Computed values

Task: estimate the revPBE result for Co2NiCu2 (R3m, No. 160).
Answer: near-Fermi-level density of states (DOS, window half-width ≈ 0.2 eV) 0.742 states/eV per atom, degree of spin polarisation around E_F -54.49 % and maximum site-projected spin moment 1.686 μ_B

Q: What does PBE give for CSiGe (Cm)?
A: The near-Fermi-level density of states (DOS, window half-width ≈ 0.2 eV) is 0.156 states/eV per atom.

Task: estimate the PBE result for TiCo2Al (P4/mmm, No. 123) (biaxially strained by +2% in the (001) plane, cell otherwise fixed).
Answer: near-Fermi-level density of states (DOS, window half-width ≈ 0.2 eV) 0.550 states/eV per atom, mean Fermi velocity ⟨v_F⟩ 2.952 10⁵ m/s, degree of spin polarisation around E_F 46.80 %, maximum site-projected spin moment 0.676 μ_B, energy difference ΔE with respect to the unstrained lattice 11.60 meV per atom and mean in-plane stress σ_∥ (positive = tensile) 7.174 GPa
As measured, unstrained TiCo2Al (Fm-3m) has an ordered moment of 0.35 μB (for Co).

Q: What does PBEsol give for Li4Rh2ZnPb (R3m, No. 160)?
A: The near-Fermi-level density of states (DOS, window half-width ≈ 0.2 eV) is 0.316 states/eV per atom.